DFT results

We ran MACE-MPA-0 (machine-learned potential) on Ge substituting for Ga in LiPdGa2 [Fm-3m] (1 in 16) and found that its energy of substitution is 0.4 eV. We ran DFT-PBEsol on Hf2TiN3 [#139] and found that its DOS within ~0.2 eV of E_F is 0.334 states/eV per atom. We ran DFT-PBEsol on the (110) surface of cubic Mn3Ga [Fm-3m] (4.0 Å film) (remark: not the ground state; doubtful) and found that its electron work function is 4.8 eV. When Sn3Si2CGe4 [#44] is calculated with DFT-PBEsol, the mean Sn NN distance is 2.507 angstrom. When the (110) surface of Fe2CoNi [#123] (film thickness 4.1 Å) is calculated with DFT-PBEsol (remark: doubtful: the cells may differ in a second way, such as a distortion that only some of them made, so their differences needn't come from the stated change), the magnetic moment is 2.0 μB per atom. When LiC6 [P6/mmm] is calculated with DFT-PBEsol, the DOS within ~0.2 eV of E_F is 0.159 states/eV per atom. When the (0001) surface of trititanium aluminide (Ti3Al) [#194] (film thickness 9.2 Å) is calculated with DFT-PBE, the electron work function is 4.4 eV. We ran DFT-PBE on the (100) surface of Ni3Fe [#59] (film thickness 4.0 Å) and found that its magnetic moment is 1.2 μB per atom. When In3Ga2P2As3 [#160] is calculated with DFT-PBE (remark: without LO-TO splitting), the highest-frequency Γ mode without LO–TO splitting is 335 cm^-1. We ran DFT (LDA) on a silicon-on-aluminum substitution (Si_{Al}) (4-fold site) in CaInAl2As [#156] (1-in-12 replacement) (remark: doubtful: it includes the strain energy of another functional's geometry) and found that its energy of substitution is 0.5 eV. When a nickel-on-platinum substitution (Ni_{Pt}) (next to 8 Co, 2 Pd and 2 Pt) in Co4Pt3Pd [#65] (8.33% Ni doping) is calculated with DFT-PBEsol, the DOS within ~0.4 eV of E_F is 1.190 states/eV per atom, the electron spin polarization in an energy window around E_F is -60.95 %, the total spin magnetic moment of the cell is 35.53 Bohr magnetons and the maximum spin magnetic moment on a single atom is 1.831 Bohr magnetons. When ordered Ba0.5Sr0.5O [#166] is calculated with DFT-PBE, the a is 3.802 angstrom, the c is 18.71 angstrom, the crystallographic density D_x is 5.464 g/cm³, the average nearest-neighbor distance is 2.667 angstrom and the shortest interatomic contact is 2.641 angstrom. We ran SevenNet-l3i5+D3(BJ) (machine-learned potential) on InAlO3 [#155] and found that its ΔE_f is -2.3 eV per atom. When a carbon-on-nitrogen substitution (C_{N}) (site 1 of 3) in HfZr5N6 [#187] (16.7% C doping) is calculated with DFT-PBEsol, the DOS within ~0.4 eV of E_F is 0.261 states/eV per atom. We ran PBE+D3(BJ) on ReSSe [#2] and found that its a is 6.463 angstrom, its b lattice parameter is 6.564 angstrom and its c is 6.936 angstrom. We ran DFT (LDA) on a (001)-oriented film of Ti2Ag (ca. 12 Å thick, outermost titanium exchanged for zirconium) and found that its DOS within ~0.2 eV of E_F is 1.110 states/eV per atom. When Tl3VSeS3 [#160] is calculated with DFT-PBEsol, the crystallographic density D_x is 6.637 g/cm³, the average nearest-neighbor distance is 2.487 angstrom, the a is 10.44 angstrom, the c is 6.675 angstrom, the mean Se NN distance is 2.292 angstrom and the mean S NN distance is 2.142 angstrom. When GdLi [#221] is calculated with r²SCAN+D4, the volume per atom is 26 Å3/atom. When a zirconium-on-scandium substitution (Zr_{Sc}) (next to 1 Cu, 3 Ir and 4 Zn) in Sc4IrCuZn2 [#166] (1-in-16 replacement) is calculated with optB88-vdW (remark: doubtful: the average over energy may be far from the value at the Fermi level itself, and can even change the other way), the DOS within ~0.4 eV of E_F is 0.681 states/eV per atom. When neutral interstitial hydrogen (H_{i}) in CuAu-ordered Ga0.5Al0.5N (32-atom supercell, elemental reference states) is calculated with DFT-PBEsol, the defect formation enthalpy ΔH_f is 3.0 eV. When neutral interstitial lithium (Li_{i}) in TaWS2Se2 [#187] (24-atom supercell, elemental reference states) is calculated with PET-OMat-S (machine-learned potential) (remark: doubtful: it includes the strain energy of another functional's geometry), the defect formation enthalpy ΔH_f is -1.4 eV. We ran DFT-PBE on trigonal Se [P3121] and found that its volume per atom is 30 Å3/atom. Measurements on it find a volume of 27.26 Å³/atom (diffraction). When a neutral missing carbon atom (V_{C}) in rock-salt niobium carbide (54-atom host supercell) is calculated with DFT-r2SCAN, the DOS within ~0.4 eV of E_F is 0.378 states/eV per atom. When the (100) surface of KLiZnS2 [#119] (film thickness 5.9 Å) is calculated with PBE0@PBE, the IP is 5.6 eV. We ran PET-OMAD-S (machine-learned potential) on neutral interstitial copper (Cu_{i}) in ordered Al0.25Ga0.75Sb [#215] (32-atom supercell, elemental reference states) and found that its defect formation enthalpy ΔH_f is 1.0 eV. When the (11-20) surface of lithium aluminum disulfide (LiAlS2) [#156] (film thickness 5.6 Å) is calculated with DFT-PBEsol, the IP is 6.3 eV. When ordered MoSe0.5Te1.5 [#6] is calculated with DFT (LDA), the DOS within ~0.4 eV of E_F is 0.370 states/eV per atom. We ran MACE-MPA-0+D3(BJ) (machine-learned potential) on InGaO3 [#161] and found that its bulk modulus K is 171 GPa. When a neutral F vacancy (site 1 of 3) in Mg3FeF8 [Cmmm] (24-atom cell, from the pure elements) is calculated with DFT-PBE (remark: doubtful: it includes the strain energy of another functional's geometry), the defect formation enthalpy ΔH_f is 5.8 eV. When the (010) surface of YIn2GaN4 [Cm] (3.6 Å film) is calculated with DFT-r2SCAN, the CBM depth below vacuum is 2.5 eV. When cadmium stannate (Cd2SnO4) [#55] is calculated with DFT-r2SCAN, the bulk modulus K is 156 GPa. We ran MACE-MPA-0 (machine-learned potential) on the (10-10) surface of ZrSiC2 [P63mc] (14.6 Å film) (remark: doubtful: the cells may differ in a second way, such as a distortion that only some of them made, so their differences needn't come from the stated change) and found that its E_surf is 0.7 J/m².